DFT results

CaTaN2 (R-3m) by DFT-r2SCAN -> volume 12.0 Å³ per atom
LuSi3O (P-3m1) by r2SCAN+rVV10 -> volume 17.6 Å³ per atom
WMoTe2S2 (Pmn21) by r2SCAN+rVV10 -> volume 21.8 Å³ per atom
LaB3O6 (Pca21) by DFT-r2SCAN -> volume 8.9 Å³ per atom [experimental value: LaB3O6 (C2/c): volume = 10.60 Å³/atom (diffraction)]
ScReC2 (P63/mmc) by DFT-r2SCAN -> volume 10.7 Å³ per atom
NdAl2C2 (P-3m1) by DFT-r2SCAN -> volume 13.6 Å³ per atom
CuAlGe2Si4As4 (C222) by DFT-HSE06 -> volume 21.3 Å³ per atom
K2PbF6 (P-3m1) by r2SCAN0 -> volume 15.7 Å³ per atom
Li5Zn2Ni3In5O15 (Imm2) by DFT-r2SCAN -> volume 10.2 Å³ per atom
As2Se3 (P21) by r2SCAN+rVV10 -> volume 27.2 Å³ per atom [experimental value: As2Se3 (P21/c): volume = 25.93 Å³/atom (diffraction)]
ZnGa3Ge2Te2 (C2) by r2SCAN+rVV10 -> volume 25.8 Å³ per atom
ThTiO4 (I41/amd) by r2SCAN+U -> volume 14.9 Å³ per atom
BaPdP (P21/c) by r2SCAN+rVV10 -> volume 24.9 Å³ per atom
Mo2SiS6 (P-3m1) by optB86b-vdW -> volume 18.0 Å³ per atom
Ga7Hf8N8S2Cl4 (P-3) by r2SCAN+rVV10 -> volume 17.0 Å³ per atom
Li3SbSe3 (Pna21) by r2SCAN+rVV10 -> volume 22.1 Å³ per atom
Nb2B2C (R-3m) by DFT-r2SCAN -> volume 10.0 Å³ per atom
Mo2IrB3 (Cmcm) by r2SCAN+rVV10 -> volume 10.2 Å³ per atom
ordered Zr0.25Ti0.75B2 (P6/mmm) by DFT-r2SCAN -> volume 8.9 Å³ per atom
Ti2Ta3 (R-3m) by r2SCAN+rVV10 -> volume 17.6 Å³ per atom
AlMoF6 (R32) by r2SCAN+U+rVV10 -> volume 11.8 Å³ per atom
B8AsP (R3m) by r2SCAN+rVV10 -> volume 9.7 Å³ per atom
LuHg2 (P6/mmm) by DFT-r2SCAN -> volume 22.8 Å³ per atom
Sc2B2O (R-3m) by DFT-r2SCAN -> volume 10.4 Å³ per atom
zincblende SiC by DFT-r2SCAN -> volume 10.3 Å³ per atom [experimental value: volume = 10.35 Å³/atom (diffraction)]
Ge4AsTe4 (Cm) by rev-vdW-DF2 -> volume 26.9 Å³ per atom
MgTaVCoIr2Sb3 (Cm) by DFT-r2SCAN -> volume 18.6 Å³ per atom
Er15Ga2Si14 (Immm) by r2SCAN+rVV10 -> volume 20.6 Å³ per atom
Be2Zn7As6 (P21) by DFT-r2SCAN -> volume 18.1 Å³ per atom
TaSiO4 (C2/m) by DFT-HSE06 -> volume 9.6 Å³ per atom
HgCd2BeTe4 (P-4m2) by r2SCAN+rVV10 -> volume 31.3 Å³ per atom
corundum-type Ga2O3 by DFT-HSE06 -> volume 9.6 Å³ per atom [experimental value: Ga2O3 (C2/m): volume = 10.44 Å³/atom (273 K, diffraction)]